Simulation summary

## FeRuPt<sub>2</sub> in P4/mmm, tetragonal
HSE06 hybrid DFT results
DOS within ~0.4 eV of E<sub>F</sub>: 0.464 states/eV per atom
spin polarization near E<sub>F</sub>: 1.16 %
highest spin magnetic moment among all atomic sites: 3.666 μ_B

## CrIr<sub>3</sub> in Pm-3m, cubic
HSE06 hybrid DFT results
remark: doubtful
magnetic moment: 0.37 Bohr magnetons per atom

## β-cristobalite silicon(IV) oxide in I-42d, tetragonal, uniaxial [110] strain of -1%
HSE06 hybrid DFT results
computed VBM–CBM gap: 7.72 eV
experiment: unstrained SiO2 (phase not stated): band gap 9.0 eV (300 K)

## ScBa<sub>2</sub>TaO<sub>6</sub> in Amm2, orthorhombic
DFT (PBEsol) results
remark: doubtful: two programs disagree under PBEsol
computed VBM–CBM gap: 1.36 eV
experiment: ScBa2TaO6 (Fm-3m): band gap 4.66 eV (powder, diffuse reflectance)

## LiMoCl<sub>6</sub> in R-3, rhombohedral
vdW-DF results
computed VBM–CBM gap: 0.00 eV

## Ba<sub>3</sub>ZnN<sub>2</sub>O in P4/mmm, tetragonal
HSE06 hybrid DFT results
computed min. direct gap: 1.334 eV

## ordered Sr<sub>0.5</sub>Ca<sub>0.5</sub>Rh<sub>2</sub>Sn<sub>2</sub> in Cmmm, orthorhombic
PET-MAD-S 1.6 (machine-learned potential) results
V/N: 22.3 Å³/atom

## TiTaPd<sub>2</sub>Si<sub>2</sub> in Amm2, orthorhombic, with the lattice vectors of TiTaNi<sub>2</sub>Si<sub>2</sub>
HISS+SOC results
computed VBM–CBM gap: 0.00 eV

## ordered SnPbSe<sub>0.5</sub>Te<sub>1.5</sub> in R3m, rhombohedral
r²SCAN+rVV10+SOC results
remark: doubtful: the gap is so narrow that the bands may be crossed or inverted
computed VBM–CBM gap: 0.05 eV

## Cs3RbTe2 in P-4m2, +0.75% biaxial strain in the (001) plane
vdW-DF3-opt1 results
remark: without LO-TO splitting
highest Γ-point phonon frequency: 84 cm⁻¹

## Ta<sub>3</sub>Zn in Pm-3n, cubic
BEEF-vdW results
incompressibility: 176 GPa

## Li<sub>2</sub>TlI<sub>3</sub> in P-4m2, tetragonal, at 2 GPa
DFT (PBEsol) results
remark: without LO-TO splitting
highest Γ-point phonon frequency: 402 cm⁻¹

## VRu<sub>2</sub>Zn in P4/mmm, tetragonal, at 16 GPa
r²SCAN+SOC results
V/N: 12.5 Å³/atom

## ordered Mg<sub>0.5</sub>Zn<sub>0.5</sub>O in P-6m2, hexagonal, at 4 GPa
HSE06 hybrid DFT results
computed min. direct gap: 3.755 eV
experiment: Mg0.5Zn0.5O (alloy, P63mc): band gap 4.5 eV (film)

## Cs<sub>2</sub>NaIrCl<sub>6</sub> in Fm-3m, cubic
DFT-LDA results
remark: doubtful
orientationally averaged electronic relative permittivity ε<sub>r</sub>,∞: 3.362
polarization-averaged long-wavelength refractive index: 1.833

## MgLaCu2P2 in P-3m1
N12 results
remark: doubtful: it relaxed to a cell whose proportions differ from the given one's by over 8%
incompressibility: 104 GPa